{"formula": "Cu3Te2", "sg": "P4mm", "xc": "AM05", "average DOS within approximately ±0.2 eV of the Fermi level [states/eV per atom]": 0.385}
{"formula": "BaCa3Pd", "sg": "I4mm", "xc": "DFT-PBEsol", "ΔE_f [eV atom⁻¹]": -0.3}
{"formula": "LuIrCoIn", "sg": "F-43m", "xc": "DFT-PBEsol", "ΔE_f [eV atom⁻¹]": -0.4}
{"formula": "YC", "sg": "Cmcm", "case": "on the lattice of YB", "xc": "r²SCAN+SOC", "remark": "without LO-TO splitting", "highest phonon wavenumber at q = 0 (without LO–TO splitting) [cm⁻¹]": 492}
{"formula": "La2ScInO", "sg": "P4/mmm", "xc": "r²SCAN+rVV10", "volume [Å³/atom]": 23}
{"formula": "SrAgSeCl", "sg": "P4/nmm", "case": "fixed SrAgTeCl cell", "xc": "SCAN0", "calculated electronic band gap [eV]": 2.7}
{"formula": "Sr4Cd", "sg": "Pm-3m", "xc": "PET-OMat-S (machine-learned potential)", "lowest optical phonon frequency at Γ (imaginary shown as negative) [cm⁻¹]": 24.46}
{"formula": "InAl4As3Sb2", "sg": "Imm2", "xc": "TASK", "effective mass of electrons [m_e]": 0.22}
{"formula": "Na3MnH6", "sg": "R-3", "case": "-2.4% biaxial strain parallel to (11-20)", "xc": "HSEsol", "largest local spin magnetic moment μ_spin [μB]": 1.712, "ΔE vs. the undeformed cell [meV per atom]": 2.921, "average in-plane stress (σ_xx + σ_yy)/2 (tensile > 0) [GPa]": -1.765}
{"formula": "Ta4C3Si", "sg": "Pmm2", "xc": "hybrid DFT (HSE06)", "calculated electronic band gap [eV]": 0.0}
{"formula": "GaS", "sg": "R-3m", "xc": "r²SCAN+D3(BJ)", "lattice constant a [angstrom]": 3.586, "c lattice constant [angstrom]": 23.18, "ρ_calc [g cm⁻³]": 3.929, "mean nearest-neighbor separation [angstrom]": 2.329, "shortest S–X distance (X in the first shell) [angstrom]": 2.329, "distance from S to its farthest first-shell neighbor [angstrom]": 2.329, "expt.": "a = 3.605, c = 23.45 Å (3-layer polytype, powder X-ray diffraction); GaS (P63/mmc): density = 3.86 g/cm³ (298 K)"}
{"formula": "BaCd2O3", "sg": "P-3m1", "xc": "DFT (LDA)", "remark": "without LO-TO splitting", "highest phonon wavenumber at q = 0 (without LO–TO splitting) [cm⁻¹]": 455}